Lattice constant a, by material and method

### PuAl2 (Fd-3m)
| source | value | notes |
|---|---|---|
| GGA-PBEsol | 7.659 Å | calculated |
| experiment | 7.84 Å | MgCu2 type, Pu-rich |
| experiment | 7.848 Å | Cu2Mg type |
| experiment | 7.838 Å | X-ray diffraction |

### YBi2O4I (P4/mmm)
| source | value | notes |
|---|---|---|
| GGA-PBEsol | 3.897 Å | calculated |
| experiment | 3.898 Å | diffraction |

### TmPt2 (Fd-3m)
| source | value | notes |
|---|---|---|
| rev-vdW-DF2 | 7.597 Å | calculated |
| r2SCAN+rVV10 | 7.555 Å | calculated |
| HSE06 hybrid DFT | 7.583 Å | calculated |
| GGA-PBE | 7.643 Å | calculated |
| r2SCANh | 7.564 Å | calculated |
| DFT-LDA | 7.482 Å | calculated |
| r2SCAN meta-GGA | 7.585 Å | calculated |
| GGA-PBEsol | 7.542 Å | calculated |
| experiment | 7.556 Å | diffraction |

### NdZnAsO (P4/nmm)
| source | value | notes |
|---|---|---|
| GGA-PBEsol | 3.976 Å | calculated |
| experiment | 4.03 Å | powder |

### SnSb2Te4 (R-3m)
| source | value | notes |
|---|---|---|
| r2SCAN+rVV10 | 4.337 Å | calculated |
| rev-vdW-DF2 | 4.367 Å | calculated |
| rVV10 | 4.437 Å | calculated |
| experiment | 4.31 Å | hR7, electron diffraction |
| experiment | 4.298 Å | X-ray diffraction |
| experiment | 4.296 Å | trigonal, XRD |

### LaCoIn5 (P4/mmm)
| source | value | notes |
|---|---|---|
| r2SCAN meta-GGA | 4.635 Å | calculated |
| GGA-PBEsol | 4.589 Å | calculated |
| experiment | 4.639 Å | - |
| experiment | 4.64 Å | single crystal, single-crystal X-ray diffraction |

### ilmenite-type CoMnO3
| source | value | notes |
|---|---|---|
| GGA-PBE | 4.892 Å | calculated |
| GGA-PBEsol | 4.813 Å | calculated |
| r2SCAN meta-GGA | 4.903 Å | calculated |
| PBE+U | 5.002 Å | calculated |
| experiment | 4.933 Å | ilmenite, 298 K |

### Ni3In7 (Im-3m)
| source | value | notes |
|---|---|---|
| r2SCAN meta-GGA | 9.182 Å | calculated |
| experiment | 9.18 Å | γ brass with voids, composition uncertain, 70-72 at.% In |